DFT results

Compound & Space group & Case & Method & Remark & Result & experimental value \\
\hline
silver nitrate & No. 167 & - & HSE03 & - & theoretical max. energy gap near EF 3.375 eV; theoretical ε(lowest unoccupied) − ε(highest occupied) 3.375 eV & - \\
GaAl₄PAs₄ & No. 8 & - & r2SCAN+D3(BJ) & - & theoretical max. energy gap near EF 1.753 eV; theoretical ε(lowest unoccupied) − ε(highest occupied) 1.753 eV & - \\
NaH2S2O4 & C2 & As substituting for S (2-fold site), 1 in 8 & DD-r2SCANH & doubtful & theoretical max. energy gap near EF 4.700 eV & - \\
CaMg₅Se₆ & No. 12 & neutral Mg vacancy (V(Mg)) (site 3 of 3), cell size N_atoms = 36 & HSE06 & - & theoretical max. energy gap near EF 3.042 eV; theoretical ε(lowest unoccupied) − ε(highest occupied) 0.000 eV; net spin magnetisation per cell 0.000 μB; maximum atom-resolved spin moment 0.000 μB & - \\
Bi2S3O12 & C2/c & - & DD-RSH-CAM & - & theoretical max. energy gap near EF 7.931 eV; theoretical ε(lowest unoccupied) − ε(highest occupied) 7.931 eV & - \\
Ca₂MnBr₆ & No. 162 & neutral Ar interstitial defect (Arᵢ), cell size N_atoms = 27 & HSE06 & - & theoretical max. energy gap near EF 4.848 eV; theoretical ε(lowest unoccupied) − ε(highest occupied) 4.848 eV; net spin magnetisation per cell 15 μB; maximum atom-resolved spin moment 4.563 μB & - \\
Ba₃Fe₃Si₂TaO₁₄ & No. 150 & - & PBEsol & not the ground state & theoretical max. energy gap near EF 0.805 eV; theoretical ε(lowest unoccupied) − ε(highest occupied) 0.805 eV & - \\
fergusonite yttrium tantalate & No. 15 & substitutional Mo on the Y site (Mo(Y)), site fraction 1/8 & optB88-vdW & doubtful & theoretical max. energy gap near EF 2.247 eV & undoped YTaO4 (C2/c): band gap 5.0 eV (transmittance) \\
Ta₂VO₆ & No. 12 & - & r2SCAN & - & theoretical max. energy gap near EF 1.069 eV; theoretical ε(lowest unoccupied) − ε(highest occupied) 1.069 eV & - \\
Cd3Zn4Se7 & R3 & neutral Cd vacancy, 42-atom cell & PBEsol & - & theoretical max. energy gap near EF 0.935 eV; theoretical ε(lowest unoccupied) − ε(highest occupied) 0.000 eV & - \\
Ga₃BP₄ & No. 115 & substitutional Sn on the Ga site (Sn(Ga)) (site 2 of 2), site fraction 1/12 & RS-DDH & doubtful & theoretical max. energy gap near EF 1.072 eV; net spin magnetisation per cell 0.000 μB; maximum atom-resolved spin moment 0.000 μB & - \\
double perovskite Ba2YSbO6 & Fm-3m & Hf substituting for Y, 1 in 4 & HSE06 & - & theoretical max. energy gap near EF 4.738 eV; theoretical ε(lowest unoccupied) − ε(highest occupied) 0.000 eV & - \\
Cs₂ScCl₅ & No. 123 & substitutional I on the Cl site (I(Cl)) (6-fold site), site fraction 1/20 & DD-RSH-CAM & - & theoretical max. energy gap near EF 7.130 eV; theoretical ε(lowest unoccupied) − ε(highest occupied) 7.130 eV & - \\
Rb₄AuBr₃ & No. 65 & neutral Br vacancy (V(Br)) (site 1 of 2), cell size N_atoms = 32 & HSE12s & - & theoretical max. energy gap near EF 2.717 eV; theoretical ε(lowest unoccupied) − ε(highest occupied) 0.152 eV; net spin magnetisation per cell 1 μB; maximum atom-resolved spin moment 0.023 μB & - \\
Ba₂ScTaO₆ & No. 123 & neutral O self-interstitial (Oᵢ), cell size N_atoms = 40 & r2SCAN & - & theoretical max. energy gap near EF 3.182 eV; theoretical ε(lowest unoccupied) − ε(highest occupied) 3.182 eV & undoped Ba2ScTaO6 (Fm-3m): band gap 4.66 eV (powder, diffuse reflectance) \\
LiBaBO3 & P21/c & Ga substituting for B, 1 in 8 & r2SCAN+rVV10 & - & theoretical max. energy gap near EF 5.053 eV; theoretical ε(lowest unoccupied) − ε(highest occupied) 5.053 eV & - \\
barium metavanadate & No. 12 & substitutional F on the O site (F(O)) (site 2 of 3), site fraction 1/36 & HSE06 & - & theoretical max. energy gap near EF 3.279 eV; theoretical ε(lowest unoccupied) − ε(highest occupied) 0.364 eV; net spin magnetisation per cell 1 μB; maximum atom-resolved spin moment 0.326 μB & - \\
Ga₂Se₂Te & No. 109 & substitutional Pb on the Ga site (Pb(Ga)), site fraction 1/12 & PBEsol & - & theoretical max. energy gap near EF 0.749 eV; theoretical ε(lowest unoccupied) − ε(highest occupied) 0.000 eV & - \\
Cs₂RbInI₄ & No. 10 & neutral Cs-on-Rb antisite (Cs(Rb)), cell size N_atoms = 32 & r2SCAN & - & theoretical max. energy gap near EF 3.272 eV; theoretical ε(lowest unoccupied) − ε(highest occupied) 3.272 eV & - \\
SbSeCl & No. 11 & neutral Se-on-Sb antisite (Se(Sb)), cell size N_atoms = 24 & DD-r2SCANH & doubtful & theoretical max. energy gap near EF 0.750 eV & - \\
Ca2Mn2O2SSe & P1 & Fe substituting for Mn (9-fold site), 1 in 8 & HSE06 & - & theoretical max. energy gap near EF 2.891 eV; theoretical ε(lowest unoccupied) − ε(highest occupied) 2.891 eV; net spin magnetisation per cell 1 μB; maximum atom-resolved spin moment 4.113 μB & - \\
Ba2AlTaO6 & Fm-3m & - & mBJ & - & theoretical max. energy gap near EF 4.752 eV; theoretical ε(lowest unoccupied) − ε(highest occupied) 4.752 eV & - \\
cesium tin fluoride & No. 62 & neutral Cs vacancy (V(Cs)), cell size N_atoms = 40 & PBEsol & - & theoretical max. energy gap near EF 3.213 eV; theoretical ε(lowest unoccupied) − ε(highest occupied) 0.000 eV & - \\
Cu2MnSiSe4 & Pmn21 & Bi substituting for Si, 1 in 4 & r2SCAN & - & theoretical max. energy gap near EF 0.861 eV; theoretical ε(lowest unoccupied) − ε(highest occupied) 0.000 eV & - \\